{"compound": "GeTe", "space_group": "Pmn21", "method": "optB86b-vdW", "formation energy [eV atom⁻¹]": -0.09, "observed": "GeTe (R3m): formation enthalpy = -49.5 kJ/mol (powder, 298 K)"}
{"compound": "Al4 N10 Zn3 Zr3", "space_group": "R3m, #160", "method": "DFT (r2SCAN)", "formation energy [eV atom⁻¹]": -1.29}
{"compound": "Ag1 Na5 S6 Sb2", "space_group": "Pm, #6", "method": "DFT (r2SCAN)", "formation energy [eV atom⁻¹]": -0.88}
{"compound": "ScIr3B", "space_group": "Pm-3m", "method": "DFT (r2SCAN)", "formation energy [eV atom⁻¹]": -0.70}
{"compound": "Hg2 Na3", "space_group": "P4₂/mnm, #136", "method": "DFT (r2SCAN)", "formation energy [eV atom⁻¹]": -0.18, "observed": "formation enthalpy = -0.179 eV per atom (at 291 K)"}
{"compound": "Sb3 Th4", "space_group": "I4̄3d, #220", "method": "DFT (r2SCAN)", "formation energy [eV atom⁻¹]": -0.89}
{"compound": "Cd1 O8 P2 Th1", "space_group": "Pc, #7", "method": "DFT (r2SCAN)", "formation energy [eV atom⁻¹]": -2.77}
{"compound": "Pd3 Ti1", "space_group": "I4/mmm, #139", "method": "DFT (r2SCAN)", "formation energy [eV atom⁻¹]": -0.65, "observed": "Pd3 Ti1 (P63/mmc): formation enthalpy = -260 kJ/mol, or -0.6737 eV/atom (powder, direct synthesis calorimetry)"}